Computed values

According to vdW-DF2, the (100) surface of Sr2PtZn (space group P21/m) (11.5 Å film) (remark: doubtful: it includes the strain energy of another functional's geometry) has a surface energy γ of 0.4 J/m2.

According to HSE06, ordered AlP0.5Sb0.5(110) surface (space group I-42d) (thickness t = 10.3 Å) has a ⟨d_NN⟩ of 2.425 Å, a height difference between the highest and lowest nuclei in the film of 8.830 Å and a separation of the closest pair of atoms of 2.306 Å.

At the LDA level, titanium on the tellurium site (4-fold site) in Ga2Te5 (space group I4/m) (on 1 of 40 sublattice sites) (remark: doubtful) shows a calculated largest E_g near the Fermi energy of 0.606 eV. Measurements on Ga2Te5 (I4/m) find a smallest direct gap of 1.36 eV (film, optical absorption corrected for scattering).

At the r2SCAN level, Cr substituting for V in TiV2Si6 (space group C222) (1 in 8) shows a cell length a of 4.595 Å, a b lattice parameter of 7.923 Å, a cell parameter along the c axis of 6.374 Å, an avg. dopant–NN distance (10 neighbors) of 2.576 Å and a volumetric strain based on volume per atom of -0.566 %.